First-principles data

HSE06 predicts that the (100) tetragonal zirconium titanate surface (space group I-4m2) (film thickness 3.9 Å) has a theoretical band-gap energy of 5.2 eV. As measured, bulk ZrTiO4 (alloy, Pbcn) has a band gap of 3.65 eV (diffuse reflectance at room temperature).
PBEsol+D3(BJ) predicts that monoclinic InGa4Al3Sb4As4 (space group Pm) (remark: doubtful: it includes the strain energy of another functional's geometry) has a formation energy from the elements of -0.1 eV atom⁻¹.
LDA (VWN) predicts that a neutral Ir vacancy defect in C15 YIr2 (space group Fd-3m) (24 atoms per supercell) has a DOS within ~0.4 eV of EF of 0.736 states/eV per atom.
PBE gives a Pd-for-Cu substitution in orthorhombic CuInPI (space group I2_12_12_1) (doped with 25% palladium) a theoretical energy of the lowest unoccupied state relative to the highest occupied state of 0.000 eV.
PBEsol predicts that the (100) monoclinic Cr3Fe4 surface (space group C2/m) (film thickness 4.1 Å) (remark: doubtful) has a DOS within ~0.2 eV of EF of 1.073 states/eV per atom, a near-EF spin polarization of 21.94 % and a maximum local spin moment of 3.017 Bohr magnetons.
PBEsol gives hexagonal ZrMoP2 (space group P-6m2) a volume per atom of 16 Å3/atom.
PBEsol predicts that a Si-for-P substitution (next to 4 Al) in trigonal InGaAl2P4 (space group P3m1) (doped with 25% silicon) has a unit cell dimension a of 3.906 Å, a cell length c of 13.39 Å, an average distance from the impurity site to the 4 nearest atoms of 2.498 Å and an atomic volume change ΔΩ/Ω0 of 2.744 %.
PBEsol gives the (11-20) trigonal Cd2MgSeTe2 surface (space group P3m1) (film thickness 6.8 Å) an E_vac − E_CBM of 3.9 eV.
LDA predicts that a (001)-oriented film of titanium dioxide (roughly 9 angstroms thick) has a theoretical band-gap energy of 2.4 eV.
PBE+D3(BJ) predicts that a two-dimensional structure of rhombohedral ScSbSe2Te (space group R3m) (number of layers: 1) has an energy of cleavage of 0.5 J/m2.
PBEsol gives a Ga-for-Al substitution (next to 1 As and 3 Sb) in rhombohedral Al2AsSb (space group R3m) (1 out of 14) a unit cell dimension a of 4.185 Å, a cell length c of 20.56 Å, an average distance from the impurity site to the 4 nearest atoms of 2.563 Å and an atomic volume change ΔΩ/Ω0 of -0.179 %.
PBE predicts that zinc gallate spinel has a calculated density of 5.890 g/cc, an average distance from each atom to its closest neighbor of 2.008 Å, a unit cell dimension a of 8.464 Å and a mean bond length at the Zn site for 4-fold coordination of 2.003 Å. Experiment gives it a density of 6.17 g/cm³ (spinel, single crystal) and a = 8.333 Å (powder, X-ray diffraction).
vdW-DF-cx gives rhombohedral indium(III) telluride (space group R-3m) a volume per atom of 31 Å3/atom. As measured, In2Te3 (F-43m) has a volume of 35.18 Å³/atom (diffraction).
LDA predicts that the (001) tetragonal magnesium tantalate surface (space group P4_2/mnm) (film thickness 18.4 Å) (remark: doubtful: it includes the strain energy of another functional's geometry) has a surface energy σ of 2.6 J/m2.
PBEsol predicts that a neutral Sb vacancy defect in cubic NaSb2 (space group Fd-3m) (48 atoms per supercell) (remark: doubtful) has a DOS within ~0.4 eV of EF of 0.231 states/eV per atom.
PET-OMat-S (machine-learned potential) predicts that rhombohedral CoNiGeSi3 (space group R3m) has a volume per atom of 14 Å3/atom.